| crystal | space group | system | measured | method | remark | volume [Å³ per atom] |
|---|---|---|---|---|---|---|
| SnRbCsF6 | P3m1 | - | - | GGA-PBE | - | 19.6 |
| ordered HgHf0.5Zr0.5Si | P-3m1 | - | - | SevenNet-l3i5 (machine-learned potential) | doubtful: it relaxed to a cell whose proportions differ from the given one's by over 8% | 19.4 |
| B2 FeCo | Pm-3m | at 3 GPa | FeCo (Pm-3m) at ambient pressure: volume = 11.66 Å³/atom (diffraction) | GGA-PBE | - | 11.4 |
| GeBiSbTe4 | I-4m2 | - | - | GGA-PBE | - | 34.0 |
| CsCl-type platinum manganese | - | - | MnPt (P4/mmm): volume = 14.66 Å³/atom (diffraction) | GGA-PBEsol | not the ground state | 14.6 |
| In4Ga4SSe7 | Pm | - | - | rev-vdW-DF2 | - | 26.9 |
| Cu3O2Se | P-6m2 | - | - | SevenNet-l3i5 (machine-learned potential) | - | 13.8 |
| MgSiPAs | R3m | - | - | LAK | - | 22.8 |
| AlAg | R-3m | - | - | LDA | - | 15.6 |
| BiFePb2O6 | Fm-3m | at 7.5 GPa | - | MACE-MPA-0 (machine-learned potential) | not the ground state | 13.5 |
| CdHgZn2Se4 | P3m1 | +1% biaxial strain in the (11-20) plane | - | Stillinger-Weber (force field) | - | 25.5 |
| PtCoFe6 | P4/mmm | +3% biaxial strain in the (001) plane | - | EAM (force field) | - | 11.7 |